* Sn2SSe, 2D sheet: DFT-LDA (remark: doubtful) electron affinity 3.63 eV
* HZO (HfZrO4) (P21), (100) face, 10.2 Å thick film: r2SCAN meta-GGA ionization potential 7.54 eV
* (10-10)-oriented Pt2Al3 surface (P-3m1), 14.6 Å thick film: DFT-LDA density of states within about 0.2 eV of the Fermi level 0.249 states/eV per atom
* (100)-oriented gamma-TiCu surface, 7.8 Å thick film: SevenNet-l3i5 (machine-learned potential) surface energy 1.88 J/m2
* (11-20)-oriented Cd3S2Se surface (P3m1), 4.3 Å thick film: DFT (PBEsol) electron affinity 3.78 eV
* ScAlN2 (P4/mmm), (110) surface, 8.7 Å film: HSE06 hybrid DFT computed band gap 2.46 eV
* Sc4InN5 (R-3m): DFT-LDA computed widest gap near the Fermi level 0.378 eV, computed gap between filled and empty levels 0.378 eV
* VO2, (100) film, about 9 Å thick, with Se for the outermost O: DFT (PBEsol) magnetic moment 0.34 μB/atom
* (10-10)-oriented α-cobalt surface, 13.0 Å thick film: DFT (PBEsol) magnetic moment 1.65 μB/atom
* Hf2Ti2NbN5 (R3m), neutral V_Ti (site 2 of 2), simulation box of 40 atoms: r2SCAN meta-GGA mean outward shift of the defect site's first shell of neighbours 0.068 Å, largest shift of a host atom 0.155 Å
* Zn2SSe (Pmn21): DFT (PBEsol) computed widest gap near the Fermi level 1.316 eV, computed gap between filled and empty levels 1.316 eV
* (001)-oriented WMo2Si6 surface (C222), 19.9 Å thick film: PET-MAD-S 1.6 (machine-learned potential) surface energy 1.75 J/m2
* copper iodide (CuI) (P3m1), 2D sheet, thickness 1 layer: PBE+D3(BJ) electron effective mass 0.36 m_e
* Au6InSn (P4/mmm): DFT (PBEsol) (remark: doubtful: the k-mesh, or the interpolation on it, may be too coarse) lattice constant a 4.180 Å, lattice constant c 8.337 Å
* M'-YTaO4 (P2/c), (010) surface, 5.5 Å film: PET-OMAD-S (machine-learned potential) surface energy 0.69 J/m2
* HfZrS4 (P2/m), 2D sheet, 3-layer-thick film: DFT (PBEsol) ionization potential 6.33 eV
* TlAs, (110)-cut slab, around 9 angstroms thick, outermost arsenic swapped out for bismuth: r2SCAN+D3(BJ) work function 4.05 eV
* boron nitride (BN) (P-6m2): rev-vdW-DF2 volume 8.8 Å³/atom [expt.: BN (F-43m): volume = 5.91 Å³/atom (diffraction)]
* Y2TiNiO6 (P21/c): SevenNet-0 (machine-learned potential) volume 11.5 Å³/atom
* zinc-blende AlP (F-43m), (110) surface, 7.8 Å film: PBE+D3 (remark: doubtful: it includes the strain energy of another functional's geometry) surface energy 1.09 J/m2
* GeSi3O8 (Pmmm), neutral V_O (site 2 of 4), simulation box of 36 atoms: DFT (PBEsol) mean outward shift of the defect site's first shell of neighbours -0.027 Å, largest shift of a host atom 0.066 Å
* GeSi7 (P-43m), neutral Ge vacancy, 32-atom cell: DFT (PBEsol) (remark: doubtful: the moment doesn't fit the electron count, so bands are partly filled on this k-mesh) computed gap between filled and empty levels 0.000 eV
* LiH2N (C2), neutral V_Li (14-fold site), simulation box of 32 atoms: DFT (PBE) net spin moment of the cell 1.001 μB, largest spin moment on one atom 0.186 μB
* Pb4S3Se (R-3m), (11-20) surface, 10.7 Å film: r2SCAN meta-GGA ionization potential 4.58 eV